Computed values

Task: estimate the r2SCAN result for ScGeSbTe4 (space group #22).
Answer: calculated bandgap energy 0.00 eV

Q: What does HSE06@PBE give for the (11-20) facet of Cs2HF (space group #166) (slab thickness = 4.4 Å)?
A: The calculated bandgap energy is 3.19 eV.

Task: estimate the mBJ result for monoclinic TaInO4.
Answer: calculated bandgap energy 5.22 eV

Task: estimate the HSE06@PBE result for Cd2SiGeAs4 (space group #82).
Answer: calculated bandgap energy 0.86 eV

Q: What does WC give for AlIn2ScO6 (space group #146)?
A: The calculated bandgap energy is 2.51 eV.

Task: estimate the GLLB-SC result for an isolated sheet of ZrHf2Se6 (space group #12) (number of layers: 2).
Answer: calculated bandgap energy 1.03 eV

Q: What does HSE06+D3(BJ) give for cubic Cs3Sb (space group #225)?
A: The calculated bandgap energy is 1.17 eV.
Measurements on it find a band gap of 1.6 eV (DO3).

Task: estimate the PBEsol result for PbS2 (space group #140).
Answer: calculated bandgap energy 0.00 eV

Q: What does PW91 give for the (100) facet of α-cristobalite SiO2 (space group #92) (slab thickness = 10.1 Å)?
A: The calculated bandgap energy is 2.57 eV.
Experimentally, bulk SiO2 (amorphous, fused silica) has a band gap of 9.0 eV (298 K).

Task: estimate the r2SCAN result for the (11-20) facet of Mg2SSe (space group #160) (slab thickness = 6.2 Å).
Answer: calculated bandgap energy 3.28 eV

Q: What does HSE06 give for an isolated sheet of 4H-SnS2 (number of layers: 2)?
A: The calculated bandgap energy is 2.26 eV.
When bulk SnS2 (4-layer polytype, P63mc) is measured, the band gap is 2.22 eV (optical absorption).

Q: What does PBE give for SnPbSi2Ge4 (space group I-4)?
A: The calculated bandgap energy is 0.00 eV.

Task: estimate the HSE06 result for InAl5N6 (space group #12).
Answer: calculated bandgap energy 4.75 eV

Q: What does PBEsol give for Ti4PbSrBa2O12 (space group #8)?
A: The calculated bandgap energy is 2.08 eV.

Task: estimate the rev-vdW-DF2 result for the (001) facet of IrGe (space group #62) (slab thickness = 12.5 Å).
Answer: calculated bandgap energy 0.00 eV
When bulk IrGe (Pnma) is measured, the band gap is 0 eV (a metal, no gap).

Q: What does HSE06@PBE give for the (100) surface of Mg4ZnS5 (space group C2/m) (21.2 Å film)?
A: The calculated bandgap energy is 2.37 eV.

Q: What does HSE06@PBE give for the (100) facet of rutile GeO2 (space group #136) (slab thickness = 11.2 Å)?
A: The calculated bandgap energy is 3.50 eV.
Measurements on bulk GeO2 (rutile, P42/mnm) find a band gap of 4.68 eV (10 K, optical absorption).

Task: estimate the HSE03 result for the (100) facet of SnTiO4 (space group #119) (slab thickness = 3.8 Å).
Answer: calculated bandgap energy 4.32 eV

Task: estimate the LDA result for RbNiFeAs2 (space group I-4m2).
Answer: calculated bandgap energy 0.00 eV

Q: What does r2SCAN+rVV10 give for PdPtSi (space group #119)?
A: The calculated bandgap energy is 0.00 eV.

Task: estimate the r2SCAN+rVV10 result for an isolated sheet of VHfSe4 (space group #10) (number of layers: 2).
Answer: calculated bandgap energy 0.00 eV

Q: What does PBE give for the (001) facet of rock salt LaSb (space group #225) (slab thickness = 9.8 Å)?
A: The calculated bandgap energy is 0.00 eV.
As measured, bulk LaSb (NaCl type, Fm-3m) has a band gap of 0 eV (a metal, no gap).

Q: What does r2SCAN give for the (110) facet of Al4CoRh2Ru (space group #99) (slab thickness = 4.2 Å)?
A: The calculated bandgap energy is 0.00 eV.

Q: What does PBEsol give for the (110) facet of SnTiS4 (space group #74) (slab thickness = 12.5 Å)?
A: The calculated bandgap energy is 0.44 eV.

Task: estimate the LDA result for the (0001) surface of beta-Ge3N4 (space group P63/m) (4.6 Å film).
Answer: calculated bandgap energy 0.43 eV

Q: What does LDA (VWN) give for SnPb3S4 (space group #123)?
A: The calculated bandgap energy is 0.00 eV.

Q: What does HSE06 give for an isolated sheet of MoWSe4 (space group #59) (number of layers: 2)?
A: The calculated bandgap energy is 1.70 eV.
Measurements on Mo0.5W0.5Se2 (monolayer, P63/mmc) find an optical gap of 1.65 eV (monolayer, 12 K, photoluminescence).

Q: What does HSE06 give for an isolated sheet of SnGeSb4Te8?
A: The calculated bandgap energy is 0.77 eV.

Task: estimate the HSE06@PBE result for an isolated sheet of Hf3S5Se (space group #146) (layer number N = 1).
Answer: calculated bandgap energy 2.06 eV
When bulk Hf3S5Se (alloy, P-3m1) is measured, the band gap is 1.73 eV (300 K, optical absorption edge).

Task: estimate the r2SCAN+rVV10 result for an isolated sheet of CrOCl (space group #59) (number of layers: 2).
Answer: calculated bandgap energy 1.46 eV
Experiment gives bulk CrOCl (Pmmn) a band gap of 2.8 eV.

Task: estimate the PBEsol result for an isolated sheet of SnGe3C4.
Answer: calculated bandgap energy 2.08 eV

Task: estimate the PBE result for Li4H4SeSO10 (space group #1).
Answer: calculated bandgap energy 4.42 eV